| crystal | space group | case | theory | atomic volume [Å³ per atom] | expt. |
|---|---|---|---|---|---|
| tungsten diphosphide (WP2) | Cmc21, no. 36 | -2% strain applied along the [010] axis | PET-MAD-S 1.6 (machine-learned potential) | 14.7 | unstrained WP2 (Cmc21): volume 14.64 Å³/atom (diffraction) |
| In3Ga2AlP6 | P3m1, no. 156 | (0001)-plane biaxial strain: -2.4% | GFN1-xTB (tight binding) | 23.2 | - |
| MgZn5O6 | P3m1, no. 156 | - | PET-OMat-S (machine-learned potential) | 12.4 | - |
| TiTa2NbC4 | P2/m, no. 10 | +0.8% strain applied along the [010] axis | GGA-PBE | 11.1 | - |